Calculated properties

[HISS] Ta2Mn (I4/mcm, #140): calculated bandgap = 0.00 eV
[HSE06] Ag2B2TeS2Se (C2, #5), +3.6% biaxial strain in (001), no Poisson relaxation: calculated bandgap = 2.13 eV
[HSE06] CaLaCoCu (C2, #5): calculated bandgap = 0.00 eV
[HSE06] Hg2SiTe4 (I-42m, #121): calculated bandgap = 1.39 eV
[HSE06] Ti4AlGeN2 (P-6m2, #187): calculated bandgap = 0.00 eV
[LDA] Cd2Mg3STe4 (R3m, #160): calculated bandgap = 0.56 eV
[HSE06] HgYOSe (C2, #5): calculated bandgap = 2.10 eV
[HSE06] Sc6InYN8 (R3m): calculated bandgap = 1.20 eV
[DD-RSH-CAM] K2PdO3 (C2/m): calculated bandgap = 3.29 eV
[r2SCAN] Ga3B2As5 (R3m): calculated bandgap = 0.30 eV
[HSEsol] FrCsRhF5 (Pmmm, #47): calculated bandgap = 2.53 eV
[OFR2] barium trisulfide (Aea2, #41), +2.4% strain along [010], no Poisson relaxation: calculated bandgap = 1.22 eV; vs expt.: BaS3 (P-421m): band gap 2.51 eV (nanostructure, diffuse reflectance)
[HSE06] delafossite silver indium oxide: calculated bandgap = 1.62 eV; vs expt.: optical gap 2.1 eV (from a Tauc plot, at an unstated temperature, by diffuse reflectance, on a powder)
[r²SCAN+SOC] Sr2LaFe3O9 (P-3m1, #164): calculated bandgap = 0.00 eV
[DD-PBE0+SOC] BaCdF4 (Cmc21, #36), lattice fixed to that of BaMgF4: calculated bandgap = 8.80 eV
[OFR2] calcium scandium oxide (Cmcm, #63): calculated bandgap = 2.92 eV
[LDA] MgZn2F6 (P-31m, #162): calculated bandgap = 4.33 eV
[HSE06] alpha-quartz SiO2 (P3221), at 12 GPa: calculated bandgap = 8.53 eV; vs expt.: SiO2 (quartz, P3121) at ambient pressure: band gap 9.0 eV (approximate)
[optB86b-vdW] HfTi3C2N2 (Pmmm, #47): calculated bandgap = 0.00 eV
[HSE06@PBE] hexagonal cadmium(II) selenide, under 4 GPa pressure: calculated bandgap = 1.56 eV; vs expt.: CdSe (P63mc) at ambient pressure: band gap 1.7 eV (300 K)
[evGW0@r²SCAN] Na3CuAgAuC6 (Cm, #8): calculated bandgap = 2.47 eV
[TASK] Cd2HgSTe2 (Imm2, #44): calculated bandgap = 1.04 eV
[LDA] AgIn2PSe2 (I-4m2, #119), biaxial ε_∥ = +0.5%, (001) plane: calculated bandgap = 0.00 eV
[r2SCAN] SnSi7 (Pmm2, #25), under 1.5 GPa pressure: calculated bandgap = 0.43 eV